{"formula": "carborundum", "sg": "P3m1", "case": "biaxial ε∥ = -3%, (10-10) plane", "xc": "HSE06", "computed minimum direct energy gap [eV]": 3.782, "lab value": "unstrained SiC (3C, F-43m): smallest direct gap = 6.0 eV (298 K)"}
{"formula": "SnSi2Ge3", "sg": "I-4m2", "case": "biaxial ε∥ = +1%, (001) plane", "xc": "HSE06", "computed minimum direct energy gap [eV]": 0.778}
{"formula": "cotunnite-type SrH2", "sg": "Pnma", "case": "-2.4% biaxial strain in the (001) plane", "xc": "HSE06@PBE", "computed minimum direct energy gap [eV]": 4.959}
{"formula": "HfSi3O8", "sg": "R3m", "xc": "revPBE", "computed minimum direct energy gap [eV]": 4.850}
{"formula": "W3MoS2Se6", "sg": "Pm", "case": "+4.5% uniaxial strain along [010], other dimensions held", "xc": "optB88-vdW", "computed minimum direct energy gap [eV]": 1.121}
{"formula": "SnGe3O8", "sg": "C2/m", "case": "biaxial ε∥ = -1%, (001) plane", "xc": "r2SCAN", "computed minimum direct energy gap [eV]": 1.670}
{"formula": "rutile germanium oxide", "sg": "P42/mnm", "case": "biaxial ε∥ = -1%, (001) plane", "xc": "GW (G₀W₀@PBE)", "computed minimum direct energy gap [eV]": 3.225, "lab value": "unstrained GeO2 (rutile, P42/mnm): band gap = 4.68 eV"}
{"formula": "ZrTiCa2O6", "sg": "P4/mmm", "xc": "HSE06", "computed minimum direct energy gap [eV]": 4.019}
{"formula": "Sr2AlNbO6", "sg": "P4/mmm", "xc": "LDA", "computed minimum direct energy gap [eV]": 1.079}
{"formula": "MoW3Se4Te4", "sg": "Pmm2", "case": "+3% biaxial strain in (010), no Poisson relaxation", "xc": "PBE0@PBE", "computed minimum direct energy gap [eV]": 1.896}
{"formula": "anatase-type stannic oxide", "case": "-4.5% biaxial strain in (100), no Poisson relaxation", "xc": "HSE06@PBE", "computed minimum direct energy gap [eV]": 4.718, "lab value": "unstrained SnO2 (rutile, P42/mnm): band gap = 3.8 eV (powder, UV-vis-NIR diffuse reflectance)"}
{"formula": "NbAlN2Br2", "sg": "Pm", "case": "biaxial ε∥ = -0.5%, (100) plane", "xc": "PBE0@PBE", "computed minimum direct energy gap [eV]": 3.980}
{"formula": "SnSi3", "sg": "P3m1", "xc": "LDA", "remark": "doubtful: the gap is so narrow that the bands may be crossed or inverted", "computed minimum direct energy gap [eV]": 0.288}
{"formula": "Li2TaNbO6", "sg": "Fm-3m", "xc": "HSE06@PBE", "computed minimum direct energy gap [eV]": 3.840}
{"formula": "InYSi2O7", "sg": "C2", "xc": "WC", "computed minimum direct energy gap [eV]": 3.620}
{"formula": "ZnCd7S8", "sg": "P3m1", "case": "biaxial ε∥ = -0.8%, (11-20) plane", "xc": "HSE06@PBE", "computed minimum direct energy gap [eV]": 2.189}
{"formula": "LuCaBaAsO6", "sg": "F-43m", "xc": "HSE06@PBE", "computed minimum direct energy gap [eV]": 4.838}
{"formula": "titanium orthosilicate", "sg": "Cmmm", "case": "+1.5% biaxial strain in (010), no Poisson relaxation", "xc": "PBE0", "computed minimum direct energy gap [eV]": 3.419}
{"formula": "zinc(II) oxide", "xc": "HSE06", "computed minimum direct energy gap [eV]": 2.510, "lab value": "band gap = 3.3 eV (298 K)"}
{"formula": "Hf3SiO8", "sg": "Immm", "xc": "r2SCAN", "computed minimum direct energy gap [eV]": 3.348}
{"formula": "MoSeTe", "sg": "P-3m1", "case": "-1.2% biaxial strain in the (0001) plane", "xc": "GW (G₀W₀@LDA)", "remark": "doubtful", "computed minimum direct energy gap [eV]": 1.683}
{"formula": "Al2InP3", "sg": "I-4m2", "case": "constrained to the InAl2As3 lattice", "xc": "PBE0@PBE", "computed minimum direct energy gap [eV]": 2.762}
{"formula": "CsCl-type rubidium bromide", "xc": "GW (G₀W₀@PBE)", "computed minimum direct energy gap [eV]": 6.750, "lab value": "RbBr (rock salt, Fm-3m): band gap = 7.2 eV (mostly low-temperature values)"}
{"formula": "calcite lutetium orthoborate", "xc": "r2SCAN", "computed minimum direct energy gap [eV]": 5.971}